First-principles data

compound & symmetry & system & expt. & method & remark & volume [A^3/atom] \\
\hline
fcc Ar & Fm$\bar{3}$m, No. 225 & - & - & r²SCAN+D3(BJ) & doubtful & 37.1 \\
Cu$_4$ZnSn intermetallic & P$\bar{1}$, No. 2 & - & - & PET-OMat-S (machine-learned potential) & - & 14.1 \\
TaW7 & P4/mmm & -1% biaxial strain in the (100) plane & - & GFN1-xTB (tight binding) & - & 16.4 \\
Hf3Ga2 & P4/mbm & +1% biaxial strain in the (001) plane & - & HSE06 & - & 19.4 \\
CO2 & P42/mnm & at 2 GPa & CO2 (Pa-3) at ambient pressure: volume 14.82 Å³/atom (150 K, diffraction) & SCAN+rVV10 & - & 11.6 \\
Ti4CoPt & P4/mmm & - & - & r2SCAN & - & 15.2 \\
ordered PbS$_{0.25}$Se$_{0.25}$Te$_{0.5}$ & Imma & Imma order with 46% unlike pairs & - & GFN1-xTB (tight binding) & - & 27.1 \\
Y2Zn2Pb & P4/mbm & - & - & PET-OMAD-S (machine-learned potential) & - & 22.5 \\
CAl$_4$Cl$_6$O & R3m, No. 160 & at 0.5 GPa & - & HSE06+D3 & - & 26.1 \\
Fe & Fm$\bar{3}$m, No. 225 & ferromagnetic alignment & Fe (Im-3m): volume 11.64 Å³/atom (10 K, diffraction) & MS-B86bl & doubtful & 10.4 \\
body-centered cubic Sr & - & - & Sr (Fm-3m): volume 56.32 Å³/atom (diffraction) & PET-OMAD-S (machine-learned potential) & - & 51.1 \\
Ti$_3$Pd$_4$ intermetallic & I4/mmm, No. 139 & - & - & EAM (force field) & - & 16.5 \\
In$_4$PbGe$_3$Te$_4$ & Pm, No. 6 & under biaxial strain of +1.5% in the (001) plane & - & BEEF-vdW & - & 36.8 \\
MgHfPt$_4$Ga$_2$ intermetallic & Amm2, No. 38 & - & - & PBEsol & - & 16.1 \\
Nb2Re2S5Te3 & P3m1 & -2% biaxial strain in the (0001) plane & - & BEEF-vdW & - & 21.2 \\
Li$_{10}$SiP$_2$Se$_{12}$ & P4$_2$mc, No. 105 & -1% [100] uniaxial strain & - & PET-OMat-S (machine-learned potential) & - & 22.7 \\
ordered Ga$_{0.5}$Al$_{0.5}$Sb & P$\bar{4}$m2, No. 115 & P$\bar{4}$m2 atomic arrangement with 67% mixed pairs & - & r2SCAN & - & 29.2 \\
strontium rhenium fluoride (SrReF$_6$) & R$\bar{3}$m, No. 166 & - & - & TM & - & 13.4 \\
tantalum nickel antimonide (TaNi$_6$Sb) & P4/mmm, No. 123 & - & - & HSE06 & - & 12.3 \\
Pb6Cd4Se4TeS5 & Pm & - & - & SevenNet-0 (machine-learned potential) & - & 27.0 \\
LiCd2GaS4 & I-42m & - & - & HSE06 & - & 22.8 \\
In6WO12 & R-3 & +1.2% uniaxial strain along [0001] & unstrained In6WO12 (R-3): volume 12.19 Å³/atom (diffraction) & PBEsol & - & 12.4 \\
Sb$_4$Se$_3$ & R$\bar{3}$m, No. 166 & - & - & rev-vdW-DF2 & - & 28.3 \\
Hf$_3$FeCo$_2$ intermetallic & P$\bar{3}$m1, No. 164 & - & - & PET-OMat-S (machine-learned potential) & - & 15.7 \\
AsI$_2$ & P$\bar{1}$, No. 2 & - & - & PBEsol+D3 & - & 32.5 \\
TaVIr$_{10}$ intermetallic & Imm2, No. 44 & - & - & PBEsol & - & 14.2 \\
potassium lanthanum tin oxide (KLaSn$_2$O$_6$) & P4/mmm, No. 123 & - & - & r2SCAN & - & 13.4 \\
ZrAg$_3$ intermetallic & Pm$\bar{3}$m, No. 221 & - & - & PBEsol & - & 18.4 \\
Sc$_2$HfZr$_3$Al$_6$ intermetallic & P1, No. 1 & - & - & r2SCAN & - & 19.1 \\
hafnium titanium zirconium oxide (HfTiZr$_2$O$_2$) & P1, No. 1 & - & - & r2SCAN & - & 14.9 \\
calcium aluminum gallium nitride (Ca$_2$AlGaN$_2$) & Ima2, No. 46 & - & - & PBEsol & - & 15.6 \\
LiOsBr6 & R-3m & at 1 GPa & - & AM05 & - & 30.9 \\